DFT results

Within DFT (LDA), the IrCo (11-20) surface (R-3m) (film thickness 6.5 Å) is found to have a work function of 5.0 eV.
Within DFT-PBE, the In2AlP2As (11-20) surface (P3m1) (film thickness 8.3 Å) is found to have an avg. NN distance rNN of 2.475 Å, a slab thickness d between the centres of the outermost atoms of 7.229 Å and a closest atom–atom distance of 2.338 Å.
Within DFT-PBEsol, a H substitutional on O (site 1 of 3) in Ta2O5 (tantala) (Cmmm) (sublattice concentration 1/20) is found to have a length of lattice vector a of 3.836 Å, a b-axis length of 12.99 Å, a c of 3.860 Å, a ⟨dNN⟩ (dopant site, 2-fold coordination) of 1.967 Å and a change in cell volume per atom of -0.539 %.
Within DFT-PBEsol, an Ag substitutional on Au in MnAu2 (I4/mmm) (sublattice concentration 1/18) is found to have a mean density of states in a window of roughly ±0.4 eV centred on EF of 0.361 states/eV per atom, a spin polarization near EF of -7.08 %, a cell spin magnetic moment of 35.81 μB and a largest local spin magnetic moment μ_spin of 3.833 μB.
YTaO4 (yttrium tantalate) (P21/c) was studied in DFT-PBEsol, where its avg. distance from Ta to its 6 NNs equals 1.998 Å.
Within SCAN, a Sb substitutional on Se (site 3 of 3) in a sheet of Hf2SnS3Se3 (sublattice concentration 1/9) (remark: doubtful) is found to have a cell spin magnetic moment of 0.500 μB and a largest local spin magnetic moment μ_spin of 0.048 μB.
AuInSeTe (R3m) was studied in DFT-PBE (remark: without LO-TO splitting), where its ω_max(Γ) equals 154 1/cm.
Within DFT-r2SCAN, TiVSi4 (F222) is found to have a mean density of states in a window of roughly ±0.4 eV centred on EF of 0.328 states/eV per atom.
Within HSE06@PBE, the (110) surface of CsKSnCl6 (F-43m) (3.7 Å film) is found to have an ionization energy of 8.1 eV.
Within PET-OMat-S (machine-learned potential), the BeSiP2 (11-20) surface (R3m) (film thickness 10.8 Å) is found to have a surface energy σ of 0.9 J/m^2.
Within WC, the Si3C (11-20) surface (R3m) (film thickness 4.9 Å) is found to have a calculated VBM–CBM gap of 0.0 eV.
Within DFT-PBEsol, a nanosheet of ordered As2Se1.5S1.5 (remark: doubtful: it includes the strain energy of another functional's geometry) is found to have a formation energy of -0.1 eV atom⁻¹.
the ε-iron monosilicide (001) surface (film thickness 11.1 Å) was studied in DFT-PBEsol, where its net spin moment equals 0.2 μB/atom.
the zinc blende gallium(III) nitride (110) surface (film thickness 15.9 Å) was studied in DFT-PBEsol, where its CBM depth below vacuum equals 4.3 eV. In the lab, GaN (P63mc) shows an electron affinity of 4.1 eV.
SrBi2O6 (P-31m) was studied in PBEsol+D3(BJ), where its average volume per atom equals 16 Å^3/atom. In the lab, it shows a volume of 15.77 Å³/atom (diffraction).
A nanosheet of SnPtS2Se2 (C2/m) (1 ML) was studied in HSE06@PBE, where its calculated VBM–CBM gap equals 1.5 eV.